[PBEsol] Rb3Ge3Br2ClI6 (Cm, No. 8), (001) in-plane biaxial strain of -0.75%: lattice constant a = 13.35 Å, lattice constant b = 8.193 Å, lattice constant c = 10.06 Å, density = 4.329 g/cm³, mean distance to the nearest neighbour = 2.866 Å, shortest distance from Br to its first shell of neighbours = 2.533 Å
[PBEsol] ZrGa2-type Al2Ti, (001) in-plane biaxial strain of -1.5%: lattice constant a = 3.844 Å, lattice constant b = 11.87 Å, lattice constant c = 4.013 Å, density = 3.693 g/cm³, mean distance to the nearest neighbour = 2.683 Å, shortest distance from Ti to its first shell of neighbours = 2.677 Å; vs measured: Al2Ti (Cmmm): a = 3.959, b = 12.094, c = 4.032 Å (diffraction, on the paper's own axes); unstrained Al2Ti (I41/amd): density 3.512 g/cm³ (X-ray density)
[PBEsol] La2ScAlO6 (lanthanum scandium aluminum oxide) (P4/mmm, No. 123), at 10 GPa: lattice constant a = 5.397 Å, lattice constant c = 3.878 Å, density = 6.554 g/cm³, mean distance to the nearest neighbour = 2.032 Å
[PBEsol] Zr4CAs4 (I4/mmm, No. 139), at 1 GPa: lattice constant a = 4.627 Å, lattice constant c = 21.41 Å, density = 4.901 g/cm³, mean distance to the nearest neighbour = 2.495 Å, shortest distance from As to its first shell of neighbours = 2.580 Å, longest distance from As to its first shell of neighbours = 2.822 Å
[PBE] Sr2ZrRuO6 (strontium zirconium ruthenium oxide) (P4/mmm, No. 123): lattice constant a = 4.083 Å, lattice constant c = 8.132 Å, density = 5.679 g/cm³, mean distance to the nearest neighbour = 2.176 Å
[r²SCAN] Ba2ZrPbO6 (barium zirconium lead oxide) (Fm-3m, No. 225), (111) in-plane biaxial strain of +0.75%: lattice constant a = 8.516 Å, density = 7.196 g/cm³, mean distance to the nearest neighbour = 2.279 Å, shortest distance from Ba to its first shell of neighbours = 2.995 Å, longest distance from Ba to its first shell of neighbours = 3.024 Å, strain normal to the (111) plane = -0.551 %
[PBEsol] Ti2SiGe3 (C222, No. 21), (001) in-plane biaxial strain of +1%: lattice constant a = 4.981 Å, lattice constant b = 8.531 Å, lattice constant c = 8.643 Å, density = 6.180 g/cm³, mean distance to the nearest neighbour = 2.576 Å, shortest distance from Ge to its first shell of neighbours = 2.564 Å
[rev-vdW-DF2] GaB3N3As (Pmm2, No. 25), at 2 GPa: lattice constant a = 2.848 Å, lattice constant b = 6.342 Å, lattice constant c = 5.143 Å, density = 3.916 g/cm³, mean distance to the nearest neighbour = 1.563 Å, mean distance from the As site to its 3 nearest neighbours = 1.877 Å
[PBEsol] LaScO3 (lanthanum scandium oxide) (P3m1, No. 156), at 6 GPa: lattice constant a = 3.648 Å, lattice constant c = 5.630 Å, density = 5.935 g/cm³, mean distance to the nearest neighbour = 2.164 Å, shortest distance from La to its first shell of neighbours = 2.300 Å, longest distance from La to its first shell of neighbours = 2.648 Å; vs measured: LaScO3 (perovskite, Pnma) at ambient pressure: density 5.786 g/cm³ (from unit-cell volume)
[r²SCAN] HfTi7Si8 (hafnium titanium silicide) (Fmmm, No. 69), (100) in-plane biaxial strain of +2%: lattice constant a = 7.229 Å, lattice constant b = 8.691 Å, lattice constant c = 15.44 Å, density = 5.054 g/cm³, mean distance to the nearest neighbour = 2.627 Å, shortest distance from Ti to its first shell of neighbours = 2.593 Å
[PBEsol] Sn3Ge5 (P3m1), +0.5% biaxial strain in the (0001) plane: lattice constant a = 4.262 Å, lattice constant c = 13.88 Å, density = 5.470 g/cm³, mean distance to the nearest neighbour = 2.550 Å, shortest distance from Ge to its first shell of neighbours = 2.461 Å, longest distance from Ge to its first shell of neighbours = 2.634 Å
[PBEsol] Al5BN3P3 (Cm), at 6 GPa: lattice constant a = 12.33 Å, lattice constant b = 3.292 Å, lattice constant c = 8.134 Å, density = 2.947 g/cm³, mean distance to the nearest neighbour = 1.924 Å, shortest distance from Al to its first shell of neighbours = 1.826 Å